perovskite samarium scandate was studied in r2SCAN, where its ω_max(Γ) without LO-TO splitting equals 667 cm⁻¹, its Raman scattering efficiency of the strongest peak in the 120–400 cm⁻¹ range equals 37.6 10⁻⁹ per cm and steradian, its Raman area ratio A_peak/A_total (strongest peak within 120–400 cm⁻¹ over full spectrum) equals 9 % and its Raman efficiency summed over all non-longitudinal modes between 120 and 400 cm⁻¹ equals 186.2 10⁻⁹ per cm and steradian. In the lab, it shows a highest zone-centre phonon of 665 cm⁻¹ (295 K, polarized Raman).
Within r²SCAN+rVV10, the α-zinc orthovanadate (010) surface is found to have a specific surface energy of 0.98 J/m2.
La2SnO (P4/nmm) was studied in HSE06, where its magnetization M equals 0.00 μ_B/atom.
chalcopyrite LiInTe2 (I-42d) was studied in Boltzmann equation in r²SCAN, where its Wigner coherence term as a fraction of the total lattice thermal conductivity at 300 K (r2SCAN, Boltzmann transport) equals 1.30 %, its lattice thermal conductivity anisotropy κ_max/κ_min at 300 K (r2SCAN) equals 1.37, its lowest directional κ_L at 300 K (r2SCAN) equals 4.62 W/m-K, its r2SCAN average phonon linewidth-to-frequency ratio at 300 K equals 1.3 % and its directionally averaged lattice thermal conductivity κ_L at 300 K from the r2SCAN phonon BTE equals 5.20 W/m-K.
Nd2O2(CN2) (neodymium dioxymonocyanamide) (P-3m1) was studied in r2SCAN, where its r2SCAN-calculated ε_inf equals 3.92.
Within r2SCAN, Hf2TiO6 (P42/mnm) is found to have a lattice thermal conductivity along the a axis at 300 K from the Boltzmann transport equation with r2SCAN of 7.17 W/m-K, a lattice thermal conductivity along the b axis at 300 K (BTE, r2SCAN) of 7.17 W/m-K, a lattice thermal conductivity along the c axis at 300 K (BTE, r2SCAN) of 8.36 W/m-K, a phonon mean free path at 50% cumulative lattice thermal conductivity at 300 K (BTE, r2SCAN) of 21.7 nm, a Tr(κ_L)/3 of the isotopically pure material at 300 K (BTE, r2SCAN functional) of 7.62 W/m-K and a 4ph scattering rate Γ_4ph normalised by the total rate for heat-carrying modes at 300 K (BTE with r2SCAN force constants) of 10.1 %.
Within r2SCAN, Zn2As2O7 (zinc pyroarsenate) (C2/c) is found to have an optical permittivity ε_opt of 3.37, a lowest zone-center optical phonon frequency of 79 cm⁻¹, a highest zone-centre phonon wavenumber with the longitudinal-optical (LO) correction of 964 cm⁻¹ and an average frequency of the IR-active modes of 196 cm⁻¹.
intermetallic MnFe3Al4 (P4/mmm) was studied in r2SCAN, where its theoretical density equals 5.26 g/cc, its energy above the lowest-energy combination of other phases equals 6 meV/atom, its cohesive energy (E_coh) equals 4.21 eV/atom and its DOS at the Fermi level equals 0.40 per eV per atom.
Within PBEsol, Sc7Ge2Te2 (Imm2) is found to have an average volume per atom of 21.6 Å³ per atom.
Within r²SCAN+rVV10, the Al6C3N2 (0001) surface (R-3m) is found to have a work function φ of 3.68 eV.
Sc8ZrN6 (R-3) was studied in isotropic Eliashberg theory in r²SCAN, where its isotropic Eliashberg T_c (r2SCAN, SOC-corrected where applicable) equals 0.0 K.
Ruddlesden-Popper strontium orthotitanate was studied in r2SCAN, where its bulk elastic modulus equals 139 GPa.
Within r2SCAN, Ti2AlSi3 (titanium aluminum silicide) (Amm2) is found to have an average volume per atom of 14.5 Å³ per atom.
Within r2SCAN, Ag3PS4 (silver thiophosphate) (Pmn2_1) is found to have a r2SCAN-calculated ε_inf of 6.42.
Sn2Se3 (tin sesquiselenide) (P-3m1) was studied in r²SCAN with the coupling to phonons, where its r2SCAN Sommerfeld coefficient equals 6.31 mJ/(mol K²).
Within ensemble Monte Carlo (on r²SCAN's valleys corrected by HSE06, with an input set by hand), CuAu-ordered GaAlAs2 (P-4m2) (bands: hse06, direction: fastest, kelvin: 300, field: 100, length: 50, deformation: 0.5) (remark: with an input chosen by hand) is found to have a maximum electron drift velocity of 1.48 10⁷ cm/s, a field strength at which the electron drift velocity rises to 90% of its maximum of 10 kV/cm, a drop in electron drift velocity from its peak to its value at twice the peak field of 10 %, an electron drift velocity at 100 kV/cm of 0.98 10⁷ cm/s, an average carrier energy for electrons under a 100 kV/cm applied field of 0.824 eV and a mean electron velocity over the first 50 nm of travel (E = 100 kV/cm) of 2.86 10⁷ cm/s.
LaErO3 (Pnma) was studied in HSE06 (remark: 4f levels left out), where its calculated E_g^dir equals 6.40 eV and its calculated band gap with SOC equals 6.37 eV.
Ca4MnO5 (C2/m) was studied in r²SCAN+U (remark: without LO-TO splitting), where its highest Γ-point phonon frequency equals 488 cm⁻¹.
Within HSE06, LiIn5O8 (lithium indium oxide) (F-43m) is found to have a magnetization M of 0.00 μ_B/atom.
Within r2SCAN, Ba(N3)2 (P21/m) is found to have a shear elastic modulus of 12 GPa and an E-modulus of 34 GPa.
Within r²SCAN+rVV10, cubic cadmium indium sulfide is found to have a bulk elastic modulus of 77 GPa. When it is measured, the bulk modulus is 78 GPa (powder, high-pressure X-ray diffraction).
Within r²SCAN+U, the (201) surface of Ni2CrO2(BO3) (Pbam) is found to have an IP of 5.00 eV.
Within r²SCAN+rVV10, MgAl2Te2S2 (R-3m) is found to have a shear elastic modulus of 19 GPa and an E-modulus of 48 GPa.
Within r²SCAN+rVV10, the intermetallic La4SnBi2 (103) surface (I-42d) is found to have a specific surface energy of 0.95 J/m2.